1. zinc-blende CdS in #216, uniaxial [001] strain of +1%: Stillinger-Weber (force field) ΔE vs. the undeformed cell 0.684 meV atom⁻¹, uniaxial stress (tension positive) 0.884 GPa
2. CdTe2 in #205: MACE-MPA-0+D3(BJ) (machine-learned potential) average volume per atom 30.3 A^3/atom
3. 4H-ZnS in #186: r2SCAN average volume per atom 19.6 A^3/atom; vs observed: volume 19.81 Å³/atom (4-layer polytype, diffraction)
4. GeSb2S4, isolated sheet, uniaxial strain of -1.2% in the sheet plane, transverse to the shortest primitive vector: HSE06 theoretical smallest valence-to-conduction band gap at the same k-point 0.698 eV
5. Mo2Pd2NiSi4 in #156: MS2 N(E) within ~0.2 eV of EF 0.466 states/eV per atom
6. LuIn3 in Pm-3m: PET-OMAD-S (machine-learned potential) Voigt–Reuss–Hill shear modulus 19.85 GPa, polycrystalline Young's modulus (Hill) 53.84 GPa, single-crystal elastic constant C11 81.76 GPa, single-crystal elastic constant C12 52.78 GPa, single-crystal elastic constant C44 24.51 GPa, polycrystalline Poisson's ratio ν (Hill average) 0.356
7. ordered AlP0.6As0.4 in #160: GFN1-xTB (tight binding) single-crystal elastic constant C44 28.66 GPa
8. defect chalcopyrite CdIn2Te4 in I-4: rSCAN electron effective mass 0.13 m0; vs observed: electron mass 0.15 m_e (approximate, thermoelectric power)
9. Nb2Mo4IrPt in #6: LDA (remark: without LO-TO splitting) top zone-centre optical mode 308 cm⁻¹
10. ThGeS in #139: r2SCAN (remark: doubtful) N(E) within ~0.2 eV of EF 0.196 states/eV per atom
11. Ti3AlN in #221, under 3 GPa: PBEsol average volume per atom 13.4 A^3/atom
12. YZnIn in #74, uniaxial [010] strain of -3%: PBE lattice constant a 5.638 Å, lattice constant b 5.784 Å, unit cell dimension c 8.122 Å, crystallographic density Dx 6.749 g/cm³, mean nearest-neighbour distance 3.002 Å, shortest bond length from In to its first coordination sphere 2.864 Å
13. Hf4WC5 in #166, (0001) biaxial strain, ε = +1%: PBEsol out-of-plane strain normal to (0001) -0.616 %
14. Y2Ag5Al in #166: PET-OMat-S (machine-learned potential) single-crystal elastic constant C44 6.23 GPa
15. SnC2O6 in #21: RPBE+D3 theoretical band gap Eg 2.47 eV
16. Au2PdSn2Sb in #115: MACE-MPA-0 (machine-learned potential) ΔHf -0.09 eV/atom
17. RhIr2 in #164, keeping the RhCo2 lattice: PBE N(E) within ~0.2 eV of EF 0.802 states/eV per atom, mean magnitude of the group velocity on the Fermi surface 7.394 10⁵ m/s
18. WSiC2 in P63mc: r2SCAN N(E) within ~0.2 eV of EF 0.331 states/eV per atom
19. δ-TiCu: vdW-DF-cx N(E) within ~0.2 eV of EF 1.243 states/eV per atom, mean magnitude of the group velocity on the Fermi surface 3.810 10⁵ m/s
20. monoclinic HfO2, (001) biaxial strain, ε = -0.75%: HSE06@PBE theoretical smallest valence-to-conduction band gap at the same k-point 5.986 eV; vs observed: unstrained HfO2 (monoclinic, P21/c): smallest direct gap 5.61 eV (powder, 300 K, diffuse reflectance)
21. Y2Sc5N7 in Immm: PBEsol average volume per atom 12.1 A^3/atom
22. FeTaS4 in #187, (0001) biaxial strain, ε = -3%: PBE+D3(BJ) lattice constant a 3.135 Å, unit cell dimension c 11.60 Å, crystallographic density Dx 6.136 g/cm³, mean nearest-neighbour distance 2.347 Å, shortest bond length from Ta to its first coordination sphere 2.433 Å, maximum first-shell Ta–neighbour separation r_max 2.433 Å
23. HfSnGe2O8 in Cm: r2SCAN (remark: doubtful) harmonic average of the effective mass of holes over crystal directions 5.323 m0
24. L12 Fe3Ni in #221, under 3 GPa: AM05 net magnetization 1.44 μ_B/atom